Simulation summary

At the vdW-DF-C09 level, Cu substituting for Pd in a sheet of PdSnSe4 (1 in 6) (remark: doubtful) shows a net spin moment of the cell of 0.005 μB and a largest spin moment on one atom of 0.001 μB.
According to r2SCAN, Ba9SrCa2 (P4/mmm, No. 123) has a density of states within about 0.4 eV of the Fermi level of 1.402 states/eV per atom.
At the HSEsol level, the (101) surface of rutile SnO2 (P42/mnm) (13.3 Å film) shows an electron affinity of 6.11 eV. Experiment gives SnO2 (P42/mnm) an electron affinity of 4.8 eV.
At the r2SCAN level, Mg3HfPd4 (P4/mmm, No. 123) shows a lattice constant a of 3.263 Å, a lattice constant c of 12.40 Å, a density of 8.516 g/cm³, a mean distance to the nearest neighbour of 2.761 Å and a shortest distance between two atoms of 2.744 Å.
According to HSE06, a substitutional Zn impurity at the C site (Zn_C) in 2H β-CuCNS (on 1 of 8 sublattice sites) has a computed widest gap near the Fermi level of 1.550 eV, a computed gap between filled and empty levels of 1.331 eV, a net spin moment of the cell of 2 μB and a largest spin moment on one atom of 1.177 μB. In the lab, undoped CuCNS (P63mc) shows a band gap of 3.6 eV.
According to PBEsol, the Fe4Pd4Ni5 (100) surface (I4/m, No. 87) (4.7 Å slab) has a density of states within about 0.2 eV of the Fermi level of 0.789 states/eV per atom and a largest spin moment on one atom of 3.161 μB.
At the HSE06 level, a neutral Co vacancy (V_Co) in ScCoP (Pnma, No. 62) (24-atom simulation cell) shows a density of states within about 0.4 eV of the Fermi level of 0.153 states/eV per atom, a spin polarisation near the Fermi level of -54.14 %, a net spin moment of the cell of 6.85 μB and a largest spin moment on one atom of 1.387 μB.
According to HSE06, a substitutional Sc impurity at the Sb site (Sc_Sb) (site 1 of 2) in hexagonal GeSb4Te7 (on 1 of 12 sublattice sites) (remark: doubtful: it includes the strain energy of another functional's geometry) has a substitution energy of -3.35 eV.
According to HSEsol, CaRh6As4 (P-6m2, No. 187) has a density of states within about 0.4 eV of the Fermi level of 0.355 states/eV per atom.
According to HSE06, the CdSn3Se4 (110) surface (P4/mmm, No. 123) (5.9 Å slab) has an electron affinity of 3.49 eV.
According to r2SCAN, Pd4Ag3Te (I4/mmm, No. 139) has a density of states within about 0.4 eV of the Fermi level of 0.418 states/eV per atom.
At the HSE06 level, the BeCd4Te5 (100) surface (Imm2, No. 44) (8.9 Å slab) shows a computed smallest direct gap of 2.410 eV.
At the r2SCAN level, the MnFe7 (100) surface (Cmmm, No. 65) (4.2 Å slab) shows a density of states within about 0.2 eV of the Fermi level of 0.761 states/eV per atom, a spin polarisation near the Fermi level of -52.20 % and a largest spin moment on one atom of 4.267 μB.
At the r2SCAN level, a neutral Ga vacancy (V_Ga) in PtGaSi (F-43m, No. 216) (48-atom simulation cell) (remark: doubtful) shows a density of states within about 0.4 eV of the Fermi level of 0.397 states/eV per atom.
According to LDA, a substitutional Ba impurity at the Cs site (Ba_Cs) in CsRbZn2P2 (P-3m1, No. 164) (on 1 of 4 sublattice sites) has a substitution energy of -0.38 eV.
According to PBEsol, the InGeO3 (10-10) surface (P-31m, No. 162) (4.6 Å slab) has a computed band gap of 1.17 eV.
At the MS-PBEl level, the CsCl-type NpAs (110) surface (Pm-3m, No. 221) (12.1 Å slab) shows a density of states within about 0.2 eV of the Fermi level of 2.586 states/eV per atom, a spin polarisation near the Fermi level of 94.01 % and a largest spin moment on one atom of 3.971 μB.
At the HSE06 level, Mg2InPN4 (Pmn2_1, No. 31) shows a computed band gap of 3.25 eV.
At the rVV10 level, Ag2HfCl6 (P-31m, No. 162) (remark: without LO-TO splitting) shows a highest zone-center phonon of 302 cm⁻¹.
At the HSEsol+SOC level, the (11-20) surface of PdAuIn (R-3m) (6.6 Å film) shows a work function of 4.58 eV.
At the PBEsol level, the Pd3Au2AgSn6 (100) surface (C2/m, No. 12) (19.8 Å slab) shows a surface energy of 1.01 J/m².
According to r2SCAN, Cs2MnF2Cl4 (I4/mmm, No. 139) has a formation energy of -2.18 eV per atom.
According to LDA, a two-dimensional (2D) nanosheet of BiSb2GaSe6 (Cm, No. 8) (2L) (remark: doubtful) has an ionization energy of 5.69 eV.
According to HSE06+D3, CaCdI4 (C2/m) has a computed band gap of 3.38 eV.
At the vdW-DF2 level, the Ti2TaRu6Al3 (10-10) surface (P-3m1, No. 164) (3.7 Å slab) shows a density of states within about 0.2 eV of the Fermi level of 1.048 states/eV per atom.
According to r2SCAN, the Tl3ClBr2 (010) surface (Immm, No. 71) (13.0 Å slab) has an ionization energy of 5.64 eV.
At the PBEsol level, Zn substituting for Co (site 9 of 11) in Co11Pd3 (P3m1) (9.09% Zn) shows a lattice constant a of 2.565 Å, a lattice constant c of 28.55 Å, a mean distance from the doped site to its 12 nearest neighbours of 2.586 Å and a change in volume per atom of 1.472 %.
According to vdW-DF3-opt1, a neutral H interstitial in WTiSn2S8 (C2/m) (24-atom cell) has a density of states within about 0.4 eV of the Fermi level of 0.390 states/eV per atom.
According to PET-MAD-S 1.6 (machine-learned potential), Hf4CN (I41md) has an elastic constant C11 of 357.4 GPa, an elastic constant C12 of 87.03 GPa, an elastic constant C13 of 95.88 GPa, an elastic constant C33 of 355.8 GPa and an elastic constant C44 of 141.5 GPa.
At the MACE-MPA-0 (machine-learned potential) level, Co2Hf3Si4 (C2/m) shows a bulk modulus of 174 GPa.
At the PBEsol level, a neutral Sb vacancy (V_Sb) (site 3 of 3) in Al4AsSb3 (I-42m, No. 121) (32-atom simulation cell) (remark: doubtful) shows a net spin moment of the cell of 0.333 μB and a largest spin moment on one atom of 0.045 μB.
At the HSE06 level, a substitutional Mo impurity at the Ru site (Mo_Ru) in Sc3Ru2Co (C2/m, No. 12) (on 1 of 8 sublattice sites) shows a density of states within about 0.4 eV of the Fermi level of 0.442 states/eV per atom.